Simulation summary

KBaAs (P-62m) was studied in DFT (PBEsol), where its elastic constant C33 equals 53.37 GPa, its elastic constant C44 equals 15.40 GPa, its Poisson's ratio (Hill average) equals 0.277, its longitudinal speed of sound in a polycrystal equals 3.368 km/s, its transverse speed of sound in a polycrystal equals 1.871 km/s and its elastic Debye temperature equals 191.8 K.
KMnF3 (I4/mcm) (+3% uniaxial strain along [001], other dimensions held) was studied in HSE06 hybrid DFT (remark: not the ground state), where its calculated band gap equals 3.83 eV.
TaSnS4 (P-6m2) was studied in r2SCAN+D3(BJ), where its density of states within about 0.2 eV of the Fermi level equals 0.469 states/eV per atom.
Sr2CuMnO3Se (P4/nmm) was studied in PBEsol+DMFT, where its largest lasting moment of a d shell in the paramagnet equals 3.848 μB and its largest instantaneous moment of a d shell equals 3.932 μB.
GaSCl (P3m1) was studied in RPA@r2SCAN, where its energy of formation equals -1.13 eV/atom.
KMgBiI6 (P312) (at a pressure of 3 GPa) was studied in DFT (PBEsol), where its volume equals 36.6 Å³/atom.
Within DFT (PBEsol), CoPd5 (P-6m2) ((0001) biaxial strain, ε = +1.6%) is found to have a lattice constant a of 2.756 Å, a lattice constant c of 13.02 Å, a density of 11.46 g/cm³, a mean distance to the nearest neighbour of 2.652 Å, a shortest distance from Co to its first shell of neighbours of 2.548 Å and a longest distance from Co to its first shell of neighbours of 2.756 Å.
CoPt7 (Fm-3m) ((001) biaxial strain, ε = +1%) was studied in r2SCAN meta-GGA, where its spin polarisation near the Fermi level equals -15.65 %, its largest spin moment on one atom equals 2.370 μB, its orbital moment of the most magnetic element equals 0.048 μB, its energy relative to the unstrained cell equals 2.631 meV/atom and its mean in-plane stress, positive in tension equals 2.776 GPa.
Ti2Ta2Nb2C3 (C2/m) (+1.5% uniaxial deformation along [100], cell otherwise fixed) was studied in r2SCAN meta-GGA, where its density of states within about 0.2 eV of the Fermi level equals 0.526 states/eV per atom, its energy relative to the unstrained cell equals 3.099 meV/atom and its uniaxial stress, positive in tension equals 4.952 GPa.
cubic double perovskite Ba2UZnO6 ((001) biaxial strain, ε = +4.5%) was studied in PBEsol+SOC, where its volume equals 15.2 Å³/atom.
Ni7Zn3 (C2/m) (on the lattice of Ni7Cu3) was studied in BEEF-vdW, where its net moment equals 0.17 μB/atom.
Mg2Hg3SeSTe3 (C2221) was studied in r2SCAN+D4 (remark: doubtful: it includes the strain energy of another functional's geometry), where its energy of formation equals -0.53 eV/atom.
Pt4Pd4Ga (I4/mmm) was studied in DFT (PBEsol), where its lowest optical phonon at the zone centre (negative if imaginary) equals 100.3 cm⁻¹.
Within HSE06+D3(BJ), SnPt4S10 (C2/m) (at a pressure of 1.5 GPa) is found to have a calculated smallest direct gap of 1.605 eV.
Within DFT (PBEsol), Sc5SiSe4S (C2/m) (-3% biaxial strain in the (001) plane, other dimensions held) is found to have a density of states within about 0.4 eV of the Fermi level of 0.217 states/eV per atom, an energy relative to the unstrained cell of 24.93 meV/atom and a mean in-plane stress, positive in tension of -6.791 GPa.
InAl4P2As3 (Imm2) was studied in PET-MAD-S 1.6 (machine-learned potential) (remark: without LO-TO splitting), where its top optical phonon equals 423 cm-1.
Within r2SCAN meta-GGA, Ac2NOCl (P3m1) is found to have a calculated smallest direct gap of 2.615 eV.
Within DFT-LDA, Ge3ZnS4 (R-3m) (remark: doubtful: it includes the strain energy of another functional's geometry) is found to have an energy of formation of -0.45 eV/atom.
GaBiO (R-3m) was studied in r2SCAN+rVV10, where its volume equals 18.1 Å³/atom.
Within PET-OMat-S+D3(BJ) (machine-learned potential), Nb2Os3Sn2 (R3m) (under uniaxial strain of -2% in the [0001] direction) is found to have a volume of 17.6 Å³/atom.
Fe2Mn3Pt2Ni (Amm2) was studied in DFT (PBEsol), where its density of states within about 0.2 eV of the Fermi level equals 1.208 states/eV per atom, its spin polarisation near the Fermi level equals 25.80 % and its largest spin moment on one atom equals 2.771 μB.
Within MS-B86bl, Hf2TaTiCr8 (P-4m2) is found to have an energy of formation of 0.01 eV/atom.
Within r2SCAN meta-GGA, Hf2Ag2ZnF14 (C2/m) (at a pressure of 7.5 GPa) is found to have a calculated band gap of 0.47 eV.
Co3Ni (P4/mmm) was studied in HSE06 hybrid DFT, where its net moment equals 1.59 μB/atom.
Within HSE06 hybrid DFT, Li2CuAsS4 (I-42m) (remark: doubtful: it includes the strain energy of another functional's geometry) is found to have an energy of formation of -0.69 eV/atom.
Within r2SCAN meta-GGA, KUO3 (Pm-3m) is found to have a largest spin moment on one atom of 1.081 μB. Experimentally, it has an ordered moment of 0.2 μB (for U, low-temperature neutron powder diffraction).
Within r2SCAN meta-GGA, TiPt2Al (Fm-3m) is found to have a volume of 15.2 Å³/atom.
Ta2Pt2Se5Te3 (P3m1) was studied in r2SCAN+rVV10, where its bulk modulus equals 38 GPa.
Within PBEsol+D3(BJ), H4SnNCl3 (R3) (fixed H4SnNBr3 cell) is found to have a calculated smallest direct gap of 2.288 eV.
Cr2ZnN (P63/mmc) was studied in optB88-vdW, where its bulk modulus equals 172 GPa.
Within r2SCAN meta-GGA, Eu2Zn7Al (P-4m2) (-1% uniaxial strain along [110]) is found to have a largest spin moment on one atom of 6.830 μB, an energy relative to the unstrained cell of 0.374 meV/atom and a uniaxial stress, positive in tension of -0.615 GPa.
LaSr3Pd (I4mm) was studied in HSE06 hybrid DFT (remark: doubtful: the average over energy may be far from the value at the Fermi level itself, and can even change the other way), where its density of states within about 0.2 eV of the Fermi level equals 0.834 states/eV per atom.